| compound | space group | system | functional | remark | result | measured |
|---|---|---|---|---|---|---|
| orthorhombic Al1 Ga1 Ti4 | Cmmm, orthorhombic | - | r2SCAN | - | R(589 nm) 57.66 %; n at 589 nm 3.363; optical extinction coefficient at a wavelength of 589 nm 3.569; n at 193 nm 1.718; optical extinction coefficient at a wavelength of 193 nm 2.412 | - |
| tetragonal Ga1 Ge1 K1 O4 | I-4, tetragonal | - | PBEsol+D3 | - | effective mass of electrons 0.44 m_0 | - |
| rhombohedral Cd1 Se2 Sn4 Te3 | R3m, rhombohedral | - | M06-HF | - | theoretical energy band gap 4.3 eV | - |
| MnWP2 | P63/mmc | - | MGGAC | doubtful | near-EF spin polarization -37.42 % | - |
| orthorhombic Mg5 S1 Se4 | Immm, orthorhombic | - | MACE-MPA-0 (machine-learned potential) | - | lowest q = 0 optical phonon frequency ν_opt (minus sign if imaginary) 84.48 cm⁻¹ | - |
| tetragonal Al2 Co3 Ga2 Mn1 | P4/mmm, tetragonal | P4/mmm configuration, 8% heteroatomic pairs | PBEsol | - | formation enthalpy -0.4 eV atom⁻¹ | - |
| AlGaTe2 | Cm | - | HSE06+D3 | - | d_min(Ga–first shell) 2.478 angstrom; longest center-to-vertex distance in the Ga coordination polyhedron 2.700 angstrom | - |
| rhombohedral Cr1 Mn2 S6 Si1 | R3, rhombohedral | - | PBEsol+DMFT | - | theoretical energy band gap 0.0 eV | - |
| trigonal Co3 Ga2 Ni1 | P-3m1, trigonal | - | PET-OMat-S (machine-learned potential) | - | lowest q = 0 optical phonon frequency ν_opt (minus sign if imaginary) 128.6 cm⁻¹ | - |
| AgF2 | Immm | +3% biaxial strain in the (010) plane | HSE06+D3(BJ) | doubtful: the run may have ended in a false, metastable or unconverged electronic or spin state | density of states within about 0.2 eV of the Fermi energy 0.150 states/eV per atom | - |
| Al4B3Sb3As4 | R3m | - | PET-MAD-S 1.6 (machine-learned potential) | - | formation enthalpy 0.0 eV atom⁻¹ | - |
| monoclinic Ag1 O5 P1 Zr1 | C2/c, monoclinic | - | TM | - | theoretical energy band gap 2.9 eV | - |
| cubic potassium hexaboride | Pm-3m, cubic | - | PBEsol | - | bulk elastic modulus 137 GPa | - |
| CuIn5S4Se4 | P-42m | - | PBEsol | - | effective mass of electrons 0.08 m_0 | - |
| C6Al2Cl10N2S4 | P-1 | at 6 GPa | rVV10 | - | cell volume per atom 17 Å^3/atom | C6Al2Cl10N2S4 (P-1) at ambient pressure: volume = 22.63 Å³/atom (293 K, diffraction) |
| triclinic C32H34N2O2S2 | P-1, triclinic | external pressure of 4.5 GPa | rVV10 | doubtful: the cell isn't fully relaxed | hole effective mass (harmonic mean over directions) 5.680 m_0 | - |
| cubic Cr4 Ga1 Se4 Te4 | F-43m, cubic | - | SevenNet-0 (machine-learned potential) | without LO-TO splitting | highest-frequency Γ mode without LO–TO splitting 261 cm⁻¹ | - |
| monoclinic Cd3 Te5 Zn2 | Cm, monoclinic | - | PET-OMAD-S (machine-learned potential) | - | GH 16.76 GPa; E_VRH 44.52 GPa; ν_VRH 0.328; polycrystalline longitudinal sound velocity 3.359 km/s; polycrystalline transverse sound velocity 1.698 km/s; Debye temperature from elastic constants 179.2 K | - |
| Cs2La2TeSe3 | P3m1 | +2% biaxial strain in the (11-20) plane | r2SCAN | doubtful | effective mass of electrons 0.62 m_0 | - |
| SnV2S5Te | P3m1 | +1.5% biaxial strain in the (0001) plane, other dimensions held | rev-vdW-DF2 | - | theoretical energy band gap 0.0 eV | - |
| monoclinic Mg3 Pb3 Se2 Te4 | Cm, monoclinic | - | SCAN+rVV10 | - | effective mass of electrons 0.67 m_0 | - |
| monoclinic Ga6 In1 P4 Sb3 | Cm, monoclinic | - | PET-OMat-S (machine-learned potential) | - | formation enthalpy -0.2 eV atom⁻¹ | - |
| Gd2NiZn3 | Pmm2 | +1.5% uniaxial strain along [010] | PBEsol | - | longest center-to-vertex distance in the Ni coordination polyhedron 2.519 angstrom; average Poisson strain -0.540 % | - |
| orthorhombic La1 Mn4 Si4 Y1 | Cmmm, orthorhombic | - | HISS | - | magnetization M 1.6 μ_B/atom | - |